Calculated properties

Pt3Mn2TiSb3 (Imm2) | r2SCAN | computed bandgap: 0.0 eV
SrZrF5 (C2/c) | r2SCAN | computed bandgap: 1.5 eV
CaTlI3 (Cmcm) | vdW-DF-cx | computed bandgap: 3.2 eV
Li2CO3 (Cm) | r2SCAN0 | computed bandgap: 8.2 eV [lab value: Li2CO3 (C2/c): optical gap = 7.5 eV (roughly, between 7.1 and 7.6 eV by the onset's assumed shape, at 295 K, by reflection electron energy loss spectroscopy)]
CsK2Ag3Sb2 (R-3m) | HSE06 | computed bandgap: 1.7 eV
Al3B2P5O20 (C2) | HSE06 | computed bandgap: 8.1 eV
ZnCuYP2 (P3m1) | HSE06 | computed bandgap: 0.5 eV
chalcopyrite AlCuTe2 | HSEsol | computed bandgap: 2.2 eV [lab value: band gap = 2.18 eV (single crystal, 80 K, absorption edge from transmission and reflection)]
SnThCdBr8 (I-4) | HSE06 | computed bandgap: 3.8 eV
LaSeI (P63/mmc) | HSEsol | computed bandgap: 1.0 eV
beta-Li3N | DD-r2SCANH | computed bandgap: 3.1 eV [lab value: Li3N (P6/mmm): band gap = 2.2 eV (300 K)]
HgMgO2 (R-3m) | DD-r2SCANH with spin-orbit coupling | computed bandgap: 3.8 eV
Ti3MnPt2Si3 (Amm2) | r2SCAN | computed bandgap: 0.0 eV
CsAsO3 (Pbcm) | PBE | computed bandgap: 3.3 eV
Pt2Th (I4/mmm), non-spin-polarized | r2SCAN | computed bandgap: 0.0 eV [lab value: Pt2Th (I4/mmm): band gap = 0 eV (metallic, no gap)]
TlLiO (R-3m) | rev-vdW-DF2 | computed bandgap: 1.4 eV